Computed values

According to revPBE, RbInZr2O6 (space group I-42m) (remark: without LO-TO splitting) has a highest Γ-point phonon frequency of 738 cm^-1. According to DFT-PBE, Ca₃AsSb (space group Pmm2, #25) (-1% isotropic strain within the (001) plane) has an a-axis lattice constant of 4.745 angstrom, a b of 5.235 angstrom, a cell length c of 7.285 angstrom, a theoretical density of 2.908 g/cm³, a mean nearest-neighbor separation of 2.991 angstrom and a minimum first-shell distance around As of 2.932 angstrom. At the DFT-PBEsol level, a two-dimensional (2D) nanosheet of ordered MoS₀.₂₅Te₁.₇₅ (remark: doubtful) shows a workfunction of 4.4 eV. At the DFT-PBEsol level, RuCoNiSi₆ (space group I4mm, #107) shows a near-Fermi-level density of states (DOS, window half-width ≈ 0.2 eV) of 0.394 states/eV per atom. At the vdW-DF-cx level, body-centered cubic Ta shows a cell volume per atom of 18 Å³ per atom. As measured, it has a volume of 18.01 Å³/atom (diffraction). At the DFT-PBEsol level, Mg₂HfGeO₆ (space group R3, #146) (pressure: 4 GPa) shows an a-axis lattice constant of 5.110 angstrom, a cell length c of 13.66 angstrom, a theoretical density of 6.382 g/cm³, a mean nearest-neighbor separation of 1.944 angstrom and an average distance from the Mg site to its 3 nearest neighbors of 2.022 angstrom. At the PW91 level, pyrolusite (MnO₂) (+1.2% isotropic strain within the (001) plane) (remark: doubtful: it includes the strain energy of another functional's geometry) shows an energy relative to the unstrained structure of -5.095 meV/atom. At the rigid-ion Morse (force field) level, ordered Ge₀.₇₅Si₀.₂₅O₂ (space group C2/m, #12) shows a cell volume per atom of 9 Å³ per atom. At the DFT-r2SCAN level, SrPbTi₂O₆ (space group Pmm2, #25) (+1.5% shear deformation between [001] and [100]) shows a lowest ω_opt(Γ) (< 0 if imaginary) of 68.04 cm^-1, an orientationally averaged electronic relative permittivity εr,∞ of 5.792 and an isotropically averaged refractive index n(λ → ∞) of 2.407. Experimentally, Pb0.5Sr0.5TiO3 (alloy) has a refractive index of 2.27 (film, at 532 nm). According to DFT-PBEsol, ordered Ta₀.₅Nb₀.₅P (space group P1, #1) (ordered Cm structure) has a cell volume per atom of 16 Å³ per atom. According to PBE+D3(BJ), InS (space group P6₃/mmc, #194) has a theoretical minimum direct band gap of 0.810 eV. Experiment gives InS (Pnnm) a smallest direct gap of 2.45 eV (single crystal, 290 K, electroreflectance). At the r²SCAN+D3(BJ) level, Bi2Te3-type In₂Te₃ (-1.2% isotropic strain within the (0001) plane) shows a near-Fermi-level density of states (DOS, window half-width ≈ 0.2 eV) of 0.225 states/eV per atom.